First-principles data

- Cd2SiO4 in R-3: hybrid DFT (HSE06) calculated least direct gap 3.40 eV
- Cu2GeTe2Se in Cmc2_1: HSE06+D3 calculated least direct gap 0.81 eV, density 6.16 g/cm³, energy above competing phases 33 meV/atom
- GaSiO3 in I4_1/a: hybrid DFT (HSE06) calculated least direct gap 4.41 eV, calculated band gap with spin-orbit coupling 4.39 eV
- In2AlP3 in Imm2: hybrid DFT (HSE06) calculated least direct gap 2.19 eV
- FeNbO4 in C2/m: hybrid DFT (HSE06) calculated least direct gap 3.83 eV, calculated band gap with spin-orbit coupling 3.67 eV; vs measured: FeNbO4 (phase not stated): band gap 2.05 eV (indirect, photoelectrolysis quantum efficiency); FeNbO4 (alloy, Pbcn): band gap 2.08 eV (photoelectrochemical spectral response)
- Ca2ZnO3 in Cmc21: hybrid DFT (HSE06) calculated least direct gap 4.20 eV
- 1T-Li2NiO2: hybrid DFT (HSE06) calculated least direct gap 5.37 eV, density 4.20 g/cm³, energy above competing phases -2 meV/atom
- HgTeI in C2/m: hybrid DFT (HSE06) calculated least direct gap 1.61 eV, calculated band gap with spin-orbit coupling 1.25 eV
- Sc2Ge2O7 in P2_1/m: hybrid DFT (HSE06) calculated least direct gap 5.53 eV, calculated band gap with spin-orbit coupling 5.47 eV
- SrCaYRuO6 in Pc: hybrid DFT (HSE06) calculated least direct gap 2.66 eV
- In2AlN3 in Cmc2_1: hybrid DFT (HSE06) calculated least direct gap 2.10 eV, calculated band gap with spin-orbit coupling 2.10 eV
- K2TeO4 in P2_1/c: hybrid DFT (HSE06) calculated least direct gap 4.11 eV
- CuIn2AsSe2 in I-4m2: hybrid DFT (HSE06) calculated least direct gap 0.52 eV
- ZnInPS in R3m: hybrid DFT (HSE06) calculated least direct gap 1.68 eV, density 4.37 g/cm³, energy above competing phases 64 meV/atom
- CdSnSbP in Cc: HSEsol calculated least direct gap 0.62 eV, calculated band gap with spin-orbit coupling 0.54 eV, density 5.53 g/cm³, energy above competing phases 21 meV/atom
- Tl2MgSnTe4 in I-42m: hybrid DFT (HSE06) calculated least direct gap 0.98 eV, calculated band gap with spin-orbit coupling 0.79 eV